Simulation summary

[HSE03] 4H-ZnS [P63mc], +1.6% biaxial strain in the (0001) plane: theoretical smallest direct gap = 3.135 eV; vs measured: unstrained ZnS (4H, P63mc): band gap 3.85 eV
[GGA-PBEsol] Al8BC5 [R-3m], +1.6% uniaxial strain along [0001] (remark: doubtful): N(E) within ~0.4 eV of EF = 0.150 states/eV per atom
[revPBE] GeSi7 [P-4m2], -3% biaxial strain in the (001) plane (remark: without LO-TO splitting): highest Γ-point phonon frequency = 511 cm⁻¹
[PET-MAD-S 1.6 (machine-learned potential)] In2GaSb3 [Imm2], -3% uniaxial strain along [010]: atomic volume = 32 Å3/atom
[PBE+D3(BJ)] WMoTa2S8 (tungsten molybdenum tantalum sulfide) [P3m1], at 2 GPa: atomic volume = 17 Å3/atom
[GGA-PBE] Ni4MnB2Ge [I4/mcm]: a = 5.650 angstrom, c-axis lattice parameter = 10.25 angstrom
[GGA-PBEsol] Al3P2As [C2221] (remark: doubtful): electron effective mass = 0.31 mₑ
[PW91] MoWN3F3 [Cm], -1.2% biaxial strain in the (100) plane: N(E) within ~0.2 eV of EF = 0.391 states/eV per atom
[HSE06@PBE] In2SeS [P-1]: theoretical energy band gap = 1.3 eV
[SevenNet-0 (machine-learned potential)] TaNb2VO10 (tantalum niobium vanadium oxide) [Pm]: atomic volume = 14 Å3/atom
[LDA] Ta3Mo intermetallic [P4/mmm], -1.5% biaxial strain in the (001) plane: atomic volume = 16 Å3/atom
[PET-OMAD-S+D3(BJ) (machine-learned potential)] Bi2Sb2Se3Te3 [R3m], -1% uniaxial strain along [11-20]: atomic volume = 28 Å3/atom
[r²SCAN] HfSnSe4 (hafnium tin selenide) [P-4m2]: N(E) within ~0.2 eV of EF = 0.148 states/eV per atom
[r²SCAN] YSiGeNbO8 [I-4m2]: electron effective mass = 2.61 mₑ
[LDA] vacancy-ordered double perovskite PtCs2Cl6, -0.5% uniaxial strain along [111]: electron effective mass = 0.78 mₑ
[HSE06@PBE] Sr2MoWO8 (strontium molybdenum tungsten oxide) [I-4]: theoretical energy band gap = 5.7 eV
[GFN1-xTB (tight binding)] Ga6P5As [P-4m2], -1% uniaxial strain along [100]: strain energy Es = 0.703 meV per atom, applied uniaxial stress (σ > 0 for tension) = -1.004 GPa
[GGA-PBE] SrPbSn2O6 (strontium lead tin oxide) [I-42m], +1% uniaxial strain along [001]: average lateral strain = -0.311 %
[r²SCAN] wüstite (FeO): a = 4.276 angstrom, mass per unit volume = 6.102 g cm⁻³, average nearest-neighbor distance = 2.138 angstrom; vs measured: a = 4.334 Å (B1), density 5.99 g/cm³
[GGA-PBEsol] MgInAlO4 (magnesium indium aluminum oxide) [R3m], at 3 GPa (remark: doubtful: the cell isn't fully relaxed): atomic volume = 11 Å3/atom
[PET-OMat-S (machine-learned potential)] SrAs2O6 [P-31m] (remark: without LO-TO splitting): highest Γ-point phonon frequency = 709 cm⁻¹
[GFN1-xTB (tight binding)] NbW3S2Se6 [Cm], +1.6% biaxial strain in the (001) plane: atomic volume = 18 Å3/atom
[WC] rosiaite-type NiSb2O6 [P-31m]: maximum local spin moment = 1.607 μB; vs measured: NiSb2O6 (P42/mnm): ordered moment 1.6 μB (for Ni, 1.5 K, neutron powder diffraction)
[CHGNet 0.3.0 (machine-learned potential)] Pt [Fm-3m]: incompressibility = 237 GPa; vs measured: bulk modulus 276.4 GPa (300 K, isothermal, reduced from shock-wave data)
[GGA-PBEsol] Ba2NbTiO6 (barium niobium titanium oxide) [P4/mmm]: atomic volume = 13 Å3/atom
[PET-OMat-S (machine-learned potential)] BaNa2NCl [P4/mmm]: incompressibility = 30 GPa
[r²SCAN] HfZrGe2O8 [C222] (remark: doubtful): hole conductivity effective mass (directional harmonic mean) = 4.146 mₑ
[GGA-PBE] ScZnAlO4 (scandium zinc aluminum oxide) [R3m], +1.5% biaxial strain in the (0001) plane, other dimensions held: electron effective mass = 0.40 mₑ
[SevenNet-l3i5 (machine-learned potential)] Hf4SO7 [P1] (remark: without LO-TO splitting): highest Γ-point phonon frequency = 687 cm⁻¹
[PBE+D3] MgZn2O3 (magnesium zinc oxide) [Imm2], at 5 GPa: theoretical smallest direct gap = 1.587 eV; vs measured: MgZn2O3 (alloy, P63mc): band gap 3.99 eV (film, optical transmission)
[PET-OMAD-S+D3(BJ) (machine-learned potential)] 3R-GaSe: atomic volume = 23 Å3/atom; vs measured: GaSe (P63/mmc): volume 24.13 Å³/atom (diffraction)
[PET-OMat-S (machine-learned potential)] VFeBi intermetallic [F-43m]: atomic volume = 17 Å3/atom